Task: estimate the PET-MAD-S 1.6 (machine-learned potential) result for Hf3AlC (Cmcm, orthorhombic).
Answer: formation enthalpy -0.67 eV per atom

Q: What does GGA-PBEsol give for PtNiCu2 (C2/m)?
A: The formation enthalpy is -0.09 eV per atom.

Task: estimate the RPBE result for niobium diantimonide (C2/m, monoclinic) (remark: doubtful: it includes the strain energy of another functional's geometry).
Answer: formation enthalpy -0.22 eV per atom

Task: estimate the GGA-PBEsol result for CsTiI2Cl (P4/mmm, tetragonal).
Answer: formation enthalpy -1.33 eV per atom

Task: estimate the DFT-LDA result for ZrSi2 (Cmcm) (remark: doubtful: it includes the strain energy of another functional's geometry).
Answer: formation enthalpy -0.73 eV per atom
Measurements on it find a formation enthalpy of -159.4 kJ/mol (orthorhombic, 298 K).

Task: estimate the PBEsol+D3 result for digallium tritelluride (Cc, monoclinic) (remark: doubtful: it includes the strain energy of another functional's geometry).
Answer: formation enthalpy -0.25 eV per atom
As measured, Ga2Te3 (F-43m) has a formation enthalpy of -199 kJ/mol (298 K, calorimetry).

Q: What does GGA-PBE give for Zn10S6TeSe3 (P1, triclinic) (remark: doubtful: it includes the strain energy of another functional's geometry)?
A: The formation enthalpy is -0.71 eV per atom.

Task: estimate the r²SCAN result for Nb3SbO10 (Cm, monoclinic) (remark: doubtful: it includes the strain energy of another functional's geometry).
Answer: formation enthalpy -2.50 eV per atom

Task: estimate the SevenNet-l3i5 (machine-learned potential) result for rock-salt rubidium bromide.
Answer: formation enthalpy -1.85 eV per atom
In the lab, it shows a formation enthalpy of -394.6 kJ/mol (cubic, 298 K).

Task: estimate the r²SCAN result for chalcopyrite silver aluminum diselenide (I-42d, tetragonal).
Answer: formation enthalpy -0.74 eV per atom

Q: What does DFT-LDA give for HfZr2Ti2N5 (C2/m, monoclinic) (remark: doubtful: it includes the strain energy of another functional's geometry)?
A: The formation enthalpy is -2.14 eV per atom.

Q: What does GGA-PBE give for δ′-Ti2N (I41/amd) (remark: doubtful: it includes the strain energy of another functional's geometry)?
A: The formation enthalpy is -1.32 eV per atom.
Experimentally, Ti2N (P42/mnm) has a formation enthalpy of -397.4 kJ/mol (handbook value quoted as experimental).

Q: What does GGA-PBE give for AgZn3 (P-6m2, hexagonal)?
A: The formation enthalpy is -0.03 eV per atom.
In experiments on AgZn3 (P63/mmc), the formation enthalpy is -21.8 kJ/mol, or -0.0564 eV/atom (298 K).

Q: What does AM05 give for ZrTiV2Si8 (C222, orthorhombic)?
A: The formation enthalpy is -0.62 eV per atom.

Q: What does PET-OMAD-S (machine-learned potential) give for Ga3Al2As4Sb (Imm2, orthorhombic)?
A: The formation enthalpy is -0.29 eV per atom.

Task: estimate the r²SCAN result for Zr2Rh (I4/mcm, tetragonal).
Answer: formation enthalpy -0.60 eV per atom

Task: estimate the SevenNet-0 (machine-learned potential) result for pyrite-type MgTe2 (Pa-3).
Answer: formation enthalpy -0.56 eV per atom

Task: estimate the GGA-PBE result for Co2Ni3CuAl6 (Pmm2, orthorhombic) (remark: doubtful: it includes the strain energy of another functional's geometry).
Answer: formation enthalpy -0.53 eV per atom

Task: estimate the r²SCAN result for AgCrTiS4 (Imma, orthorhombic).
Answer: formation enthalpy -1.07 eV per atom

Task: estimate the revPBE+D3(BJ) result for an ultrathin sheet of In4Te2SeS (Pm, monoclinic) (1 layer) (remark: doubtful: it includes the strain energy of another functional's geometry).
Answer: formation enthalpy -0.29 eV per atom

Q: What does PET-MAD-S 1.6 (machine-learned potential) give for Ge3Sn2SiN8 (C2, monoclinic)?
A: The formation enthalpy is -0.18 eV per atom.

Q: What does GGA-PBE give for W3GeSi5 (C2, monoclinic) (remark: doubtful: it includes the strain energy of another functional's geometry)?
A: The formation enthalpy is -0.16 eV per atom.

Task: estimate the PET-MAD-S 1.6 (machine-learned potential) result for TiW4 (Fmmm, orthorhombic).
Answer: formation enthalpy -0.05 eV per atom

Task: estimate the GGA-PBE result for tetragonal indium(II) telluride (I4/mcm, tetragonal).
Answer: formation enthalpy -0.29 eV per atom
When it is measured, the formation enthalpy is -17.2 kcal/mol (298 K).